C10H6N2O4S2 (P21/c): calculated and measured properties

Volume: experiment: 11.78 Å³/atom (293 K, diffraction) | calculated: r2SCAN+rVV10 10.97 Å³/atom